Computed values

LiIO3 (No. 173) | r2SCAN (remark: signs depend on the cell's orientation) | piezoelectric charge coefficient d14 2.0 pC/N | piezoelectric charge coefficient d15 55.8 pC/N | piezoelectric charge coefficient d31 5.4 pC/N | piezoelectric charge coefficient d33 17.5 pC/N; vs measured: piezoelectric coefficient d15 55.5 pC/N (α, single crystal), piezoelectric coefficient d31 3.5 pC/N (α, single crystal), piezoelectric coefficient d33 48.5 pC/N (α, single crystal)
SrMnO3 (C2221) | HSE06 | electronic dielectric constant 5.32 | index of refraction (n) 2.31 | birefringence 0.304 | sub-bandgap reflectance 0.156 | αe 8.23 Å³ per formula unit; vs measured: SrMnO3 (cubic perovskite, Pm-3m): electronic permittivity 7.6 (ceramic, 300 K, infrared reflectivity above the phonon frequencies)